SevenNet-l3i5 (machine-learned potential) gives Pb2Sc2Te5 [Cm] (remark: without LO-TO splitting) a highest phonon wavenumber at q = 0 (without LO–TO splitting) of 193 1/cm.
PBEsol gives WC [P63mc] (remark: without LO-TO splitting) a highest phonon wavenumber at q = 0 (without LO–TO splitting) of 727 1/cm.
r2SCAN gives Ba4Zr3SnO12 [P4/mmm] (+1% biaxial strain in the (001) plane) (remark: without LO-TO splitting) a highest phonon wavenumber at q = 0 (without LO–TO splitting) of 736 1/cm.
PBEsol predicts that Zn3SeTe2 [Imm2] (remark: without LO-TO splitting) has a highest phonon wavenumber at q = 0 (without LO–TO splitting) of 214 1/cm.
LDA predicts that rhombohedral InSbSTe2 [No. 160] (remark: without LO-TO splitting) has a highest phonon wavenumber at q = 0 (without LO–TO splitting) of 217 1/cm.
PET-OMat-S (machine-learned potential) predicts that ZrNb3Si4 [Pm] (remark: without LO-TO splitting) has a highest phonon wavenumber at q = 0 (without LO–TO splitting) of 433 1/cm.
PET-OMAD-S+D3(BJ) (machine-learned potential) predicts that rhombohedral HgZnSeTe [No. 160] (+2% uniaxial strain along [11-20]) (remark: without LO-TO splitting) has a highest phonon wavenumber at q = 0 (without LO–TO splitting) of 217 1/cm.
PBE predicts that AuMnSi [F-43m] (remark: without LO-TO splitting) has a highest phonon wavenumber at q = 0 (without LO–TO splitting) of 224 1/cm.
PBE gives tetragonal SnAl7 [No. 123] (remark: without LO-TO splitting) a highest phonon wavenumber at q = 0 (without LO–TO splitting) of 294 1/cm.
LDA gives cubic BaZrO3 [No. 221] (-0.75% biaxial strain in the (001) plane) (remark: without LO-TO splitting) a highest phonon wavenumber at q = 0 (without LO–TO splitting) of 550 1/cm. In the lab, unstrained BaZrO3 (cubic perovskite, Pm-3m) shows a highest zone-centre phonon of 520 cm⁻¹ (ceramic, IR spectroscopy).
PBEsol predicts that CaF2-type CoSi2 (-1% biaxial strain in the (111) plane) (remark: without LO-TO splitting) has a highest phonon wavenumber at q = 0 (without LO–TO splitting) of 356 1/cm.
EAM (force field) predicts that Cu5Co3 [P-6m2] (remark: without LO-TO splitting) has a highest phonon wavenumber at q = 0 (without LO–TO splitting) of 290 1/cm.
SevenNet-0 (machine-learned potential) predicts that tetragonal RuAl2 [No. 139] (+1% uniaxial strain along [100]) (remark: without LO-TO splitting) has a highest phonon wavenumber at q = 0 (without LO–TO splitting) of 342 1/cm.
PET-MAD-S 1.6 (machine-learned potential) gives L12 LaPd3 [No. 221] (-1% biaxial strain in the (001) plane) (remark: without LO-TO splitting) a highest phonon wavenumber at q = 0 (without LO–TO splitting) of 155 1/cm.
MACE-MPA-0 (machine-learned potential) predicts that trigonal RuMo2Si6 [No. 164] (remark: without LO-TO splitting) has a highest phonon wavenumber at q = 0 (without LO–TO splitting) of 378 1/cm.
MACE-MPA-0 (machine-learned potential) predicts that tetragonal In3O4I [No. 123] (remark: without LO-TO splitting) has a highest phonon wavenumber at q = 0 (without LO–TO splitting) of 570 1/cm.
PET-OMat-S (machine-learned potential) predicts that rocksalt LuSe [No. 225] (remark: without LO-TO splitting) has a highest phonon wavenumber at q = 0 (without LO–TO splitting) of 182 1/cm.
MACE-MPA-0 (machine-learned potential) gives GeSiC2 [P3m1] (+3.6% biaxial strain in the (11-20) plane) (remark: without LO-TO splitting) a highest phonon wavenumber at q = 0 (without LO–TO splitting) of 685 1/cm.
PBEsol gives trigonal La2O2Se [No. 164] (remark: without LO-TO splitting) a highest phonon wavenumber at q = 0 (without LO–TO splitting) of 387 1/cm.
PBEsol predicts that monoclinic NaBS2 [No. 14] (remark: without LO-TO splitting) has a highest phonon wavenumber at q = 0 (without LO–TO splitting) of 945 1/cm.
PET-OMAD-S (machine-learned potential) gives B2 NiAl [No. 221] (+2% uniaxial strain along [111]) (remark: without LO-TO splitting) a highest phonon wavenumber at q = 0 (without LO–TO splitting) of 301 1/cm.
PBE gives tetragonal Be2RuPt [No. 123] (at 4 GPa) (remark: doubtful; without LO-TO splitting) a highest phonon wavenumber at q = 0 (without LO–TO splitting) of 952 1/cm.
PBE gives BN [F-43m] (at 1.5 GPa) (remark: without LO-TO splitting) a highest phonon wavenumber at q = 0 (without LO–TO splitting) of 1033 1/cm. Measurements on BN (F-43m) at ambient pressure find a highest zone-centre phonon of 1054 cm⁻¹.
GFN1-xTB (tight binding) gives GaN (+0.5% uniaxial strain along [11-20]) (remark: without LO-TO splitting) a highest phonon wavenumber at q = 0 (without LO–TO splitting) of 460 1/cm. Measurements on unstrained GaN (P63mc) find a highest zone-centre phonon of 692 cm⁻¹ (300 K, inelastic x-ray scattering).
PET-MAD-S 1.6 (machine-learned potential) predicts that H2HfTeO6 [R-3] (remark: without LO-TO splitting) has a highest phonon wavenumber at q = 0 (without LO–TO splitting) of 1378 1/cm.
MACE-MPA-0 (machine-learned potential) gives orthorhombic Ga3PSb2 [No. 44] (-1.2% biaxial strain in the (010) plane) (remark: without LO-TO splitting) a highest phonon wavenumber at q = 0 (without LO–TO splitting) of 343 1/cm.
CHGNet 0.3.0 (machine-learned potential) gives tetragonal GaAl3N4 [No. 115] (remark: without LO-TO splitting) a highest phonon wavenumber at q = 0 (without LO–TO splitting) of 729 1/cm.
MACE-MPA-0+D3(BJ) (machine-learned potential) predicts that tetragonal ZrTiO4 [No. 119] (-3% biaxial strain in the (001) plane) (remark: without LO-TO splitting) has a highest phonon wavenumber at q = 0 (without LO–TO splitting) of 684 1/cm. When unstrained ZrTiO4 (alloy, Pbcn) is measured, the highest zone-centre phonon is 799 cm⁻¹ (Raman spectroscopy).
PBE gives tetragonal Pb2SeTe [No. 123] (+0.75% uniaxial strain along [110]) (remark: without LO-TO splitting) a highest phonon wavenumber at q = 0 (without LO–TO splitting) of 77 1/cm.
r2SCAN predicts that KNaHI [P4mm] (remark: without LO-TO splitting) has a highest phonon wavenumber at q = 0 (without LO–TO splitting) of 767 1/cm.
LDA predicts that cubic Ni2Si [No. 225] (remark: without LO-TO splitting) has a highest phonon wavenumber at q = 0 (without LO–TO splitting) of 415 1/cm.
rigid-ion Morse (force field) predicts that monoclinic ZrSiGeO6 [No. 3] (remark: without LO-TO splitting) has a highest phonon wavenumber at q = 0 (without LO–TO splitting) of 1073 1/cm.